Task: estimate the GFN1-xTB (tight binding) result for Ga₃AlN₄ (Cm).
Answer: mean atomic volume 12.8 Å^3/atom

Q: What does r2SCAN+D3(BJ) give for As₂S₃ (C2/m)?
A: The calculated density is 3.764 g/cc, the mean distance to the closest neighbouring atom is 2.313 angstrom, the a-axis length is 13.38 angstrom, the cell length b is 3.554 angstrom, the c lattice constant is 9.175 angstrom and the β (conventional cell) is 95.82 deg.
Measurements on As2S3 (phase not stated) find a density of 3.43 g/cm³ (300 K).

Q: What does DFT (PBE) give for PbGe₂SiO₈ (P2)?
A: The θ_D from elastic constants is 518.8 K.

Q: What does HSE03 give for HgMnTe₂ (P4̄m2)?
A: The highest spin magnetic moment among all atomic sites is 4.420 Bohr magnetons.

Q: What does optB88-vdW give for WMo₂N₃ (C2/m) (ordered C2/m structure with 33% unlike-atom pairs)?
A: The DOS near E_F (about ±0.4 eV) is 0.467 states/eV per atom.

Q: What does HSE06@PBE give for corundum-type Mg₄Ta₂O₉ (P3̄c1) (+2.4% biaxial (112̄0) strain at constant perpendicular cell length)?
A: The calculated band-gap energy is 6.14 eV.

Q: What does DFT (PBEsol) give for In₂AlAs₃ (Imm2) (at the lattice parameters of In₂GaAs₃)?
A: The mean distance to the closest neighbouring atom is 2.515 angstrom and the Al-site bond length averaged over the 4 nearest neighbours is 2.471 angstrom.

Task: estimate the HSEsol result for orthorhombic Li₂NiO₂.
Answer: calculated band-gap energy 3.69 eV

Q: What does PBEsol+D3 give for CaSe₂ (I4/mmm)?
A: The mean atomic volume is 24.1 Å^3/atom.

Q: What does DFT (PBEsol) give for MnAl₂O₄ spinel (Fd3̄m) (at the lattice parameters of MnFe₂O₄)?
A: The net magnetic moment μ is 0.71 μ_B/atom.

Task: estimate the GFN1-xTB (tight binding) result for Chevrel-phase LiMo₆Se₈ ((0001) biaxial strain, ε = -4.5%).
Answer: calculated band-gap energy 0.00 eV
Experimentally, unstrained LiMo6Se8 (R-3) has a band gap of 0 eV (a metal, no gap).

Task: estimate the DFT (LDA) result for CuCl₂ (P3̄m1) (remark: doubtful: it includes the strain energy of another functional's geometry).
Answer: ΔE (vs. P4/mmm phase) -197.9 meV atom⁻¹

Q: What does MACE-MPA-0 (machine-learned potential) give for Fe2Ni5 (R-3m) (+0.75% biaxial strain in the (11-20) plane)?
A: The strain energy per atom is 1.453 meV atom⁻¹ and the direction-averaged in-plane stress σ_ip (positive for tension) is 2.725 GPa.

Task: estimate the DFT (PBE) result for K₂BrI (P4/mmm).
Answer: ε_s 12.2

Task: estimate the PBEsol+U result for a nanosheet of WMoO₆ (+1% uniaxial strain along the shortest lattice vector).
Answer: electron effective mass 0.33 m_e

Q: What does DFT (PBE) give for WC-type NbN (P6̄m2) (-1% uniaxial strain parallel to [0001])?
A: The lowest ω_opt(Γ) (< 0 if imaginary) is 517.2 1/cm.

Q: What does DFT (LDA) give for SnGe₂O₆ (C222) (at the lattice parameters of SnSi₂O₆) (remark: doubtful)?
A: The hole eff. mass (directional harmonic avg.) is 3.354 m_e.

Q: What does DFT (PBEsol) give for CoPdNi2 (Pmm2) (-1.2% biaxial strain in the (010) plane)?
A: The a-axis length is 2.530 angstrom, the cell length b is 4.132 angstrom, the c lattice constant is 4.376 angstrom, the calculated density is 10.26 g/cc, the mean distance to the closest neighbouring atom is 2.477 angstrom and the shortest Ni–neighbor distance in the first coordination shell is 2.448 angstrom.

Q: What does DFT (PBEsol) give for ZrTiO₄ (Cmmm) ((001) biaxial strain, ε = +0.5%)?
A: The calculated band-gap energy is 2.13 eV.
Measurements on unstrained ZrTiO4 (alloy, Pbcn) find a band gap of 3.65 eV (diffuse reflectance at room temperature).

Task: estimate the LDA (VWN) result for Ag2TaNbO6 (R3).
Answer: calculated band-gap energy 1.95 eV

Task: estimate the DFT (PBE) result for 24R-SiC (under 8 GPa pressure).
Answer: ΔV/V -3.451 %

Task: estimate the DFT (PBEsol) result for CoFe (R-3m).
Answer: mean atomic volume 10.9 Å^3/atom
In experiments on CoFe (Pm-3m), the volume is 11.66 Å³/atom (diffraction).

Task: estimate the DFT (PBEsol) result for BeZn₃S₄ (P3m1) ((112̄0) biaxial strain, ε = +2%).
Answer: electron effective mass 0.20 m_e

Q: What does MACE-MPA-0 (machine-learned potential) give for TaSbO5 (Amm2)?
A: The mean atomic volume is 14.2 Å^3/atom.

Q: What does DFT (r2SCAN) give for simple cubic Bi?
A: The mean atomic volume is 34.5 Å^3/atom.
As measured, Bi (R-3m) has a volume of 35.38 Å³/atom (diffraction).

Task: estimate the DFT (PBE) result for KLaSn₂O₆ (P4/mmm) (remark: doubtful: it includes the strain energy of another functional's geometry).
Answer: E_f -2.10 eV/atom

Task: estimate the DFT (PBE) result for a nanosheet of Mo₃S₄Te₂.
Answer: calculated band-gap energy 1.50 eV

Q: What does DFT (PBEsol) give for IrPt₂NiSi₄ (Pm)?
A: The a-axis length is 5.380 angstrom, the cell length b is 3.508 angstrom, the c lattice constant is 5.896 angstrom, the calculated density is 11.24 g/cc, the mean distance to the closest neighbouring atom is 2.367 angstrom and the β (conventional cell) is 90.45 deg.

Q: What does PET-OMat-S (machine-learned potential) give for rock-salt AgF (Fm-3m) (remark: without LO-TO splitting)?
A: The ω_max(Γ) is 165 1/cm.
When AgF (Fm-3m) is measured, the zone-centre TO phonon is 176 cm⁻¹ (low temperature).

Q: What does DFT (r2SCAN) give for Hg₃Sb₂ (Pn3̄m) (at the lattice parameters of Cd₃Sb₂) (remark: doubtful)?
A: The DOS near E_F (about ±0.2 eV) is 0.385 states/eV per atom.

Task: estimate the DFT (LDA) result for Pb2Sn8Se5Te5 (Cm) (-2.4% biaxial strain in the (001) plane, other dimensions held).
Answer: strain energy per atom 12.17 meV atom⁻¹ and direction-averaged in-plane stress σ_ip (positive for tension) -3.057 GPa

Q: What does PBE+U give for K₂BaCo₂F₈ (R3̄m)?
A: The mean atomic volume is 17.9 Å^3/atom.